First-principles data

We ran r²SCAN on TaIr (space group P4/mmm) and found that its cell length a is 2.869 Å and its lattice parameter c is 3.848 Å.
When the (100) surface of RuN2 (space group Pnnm) (8.1 Å film) is calculated with GGA-PBEsol, the density of electronic states g(E) within roughly 0.2 eV on either side of the Fermi level is 0.496 states/eV per atom.
We ran WC on sulfur on the tellurium site (S_Te) in Be3ZnTe4 (space group P-43m, No. 215) (sublattice concentration 1/32) and found that its calculated largest eigenvalue gap in the neighborhood of the Fermi level is 1.959 eV and its calculated energy gap between occupied and unoccupied states is 1.959 eV.
We ran HSE on Fr2NaRhF6 (space group Fm-3m, No. 225) and found that its calculated largest eigenvalue gap in the neighborhood of the Fermi level is 4.352 eV and its calculated energy gap between occupied and unoccupied states is 4.352 eV.
When Sc3IrGa5 (space group P-62m, No. 189) is calculated with optB88-vdW (remark: doubtful), the density of electronic states g(E) within roughly 0.2 eV on either side of the Fermi level is 0.357 states/eV per atom.
We ran HSE on Hf substituting for Sc in ScNi2Ag (space group P4/mmm) (1 in 8) (remark: doubtful: it includes the strain energy of another functional's geometry) and found that its energy of substitution is 0.74 eV.
We ran r²SCAN on the neutral carbon self-interstitial (C_i) in Hf5VC2N4 (space group P3m1, No. 156) (48-site supercell) and found that its density of electronic states g(E) within roughly 0.4 eV on either side of the Fermi level is 0.309 states/eV per atom.
When lead on the gallium site (Pb_Ga) (4-fold site) in Ba2Au4ZnGa3 (space group C222, No. 21) (sublattice concentration 1/9) is calculated with r²SCAN, the cell length a is 6.689 Å, the b-axis lattice constant is 6.696 Å, the lattice parameter c is 10.38 Å, the average bond length at the dopant site (4 nearest neighbors) is 2.881 Å and the change in average atomic volume is 1.929 %.
When undoped CuCNS (P63mc) is measured, the band gap is 3.6 eV. We ran r²SCAN+D3(BJ)-ATM on tin on the sulfur site (Sn_S) in β-CuCNS (space group P63mc, No. 186) (sublattice concentration 1/8) (remark: doubtful) and found that its calculated largest eigenvalue gap in the neighborhood of the Fermi level is 0.777 eV.
We ran r²SCAN on a Zr2MoRh(110) slab (space group Fm-3m, No. 225) (thickness t = 6.9 Å) and found that its density of electronic states g(E) within roughly 0.2 eV on either side of the Fermi level is 1.090 states/eV per atom.
When Y2VAsO8 (space group I-4m2) is calculated with LDA, the conduction-band effective mass is 1.98 m_e.
When a neutral molybdenum-on-titanium antisite (Mo_Ti) (next to 3 Ge, 1 Mo and 2 Si) in Ti5Mo5Ge3Si3 (space group Cm, No. 8) (32-atom supercell, referenced to the pure elements) is calculated with SevenNet-l3i5 (machine-learned potential), the formation enthalpy is 1.07 eV.
When carbon on the boron site (C_B) in HfRuCo2B (space group P2/m, No. 10) (sublattice concentration 1/6) is calculated with GGA-PBEsol (remark: doubtful: the average over energy may be far from the value at the Fermi level itself, and can even change the other way), the density of electronic states g(E) within roughly 0.4 eV on either side of the Fermi level is 0.489 states/eV per atom and the degree of spin polarisation around EF is -27.46 %.
We ran optB88-vdW on bismuth on the mercury site (Bi_Hg) in MgHgO2 (space group R-3m, No. 166) (sublattice concentration 1/13) (remark: doubtful: the moment doesn't fit the electron count, so bands are partly filled on this k-mesh) and found that its total spin moment ms of the cell is 0.754 Bohr magnetons and its largest single-site spin moment (m_max) is 0.295 Bohr magnetons.
We ran GGA-PBEsol on the neutral oxygen interstitial (O_i) in Co3NiAl4 (space group P4/mmm, No. 123) (32-atom supercell, referenced to the pure elements) and found that its formation enthalpy is -0.12 eV.
When a neutral zinc vacancy defect (Vac_Zn) in CaZnTeO5 (space group C2/c, No. 15) (32-site supercell) is calculated with r²SCAN+D3(BJ), the total spin moment ms of the cell is 2 Bohr magnetons and the largest single-site spin moment (m_max) is 0.426 Bohr magnetons.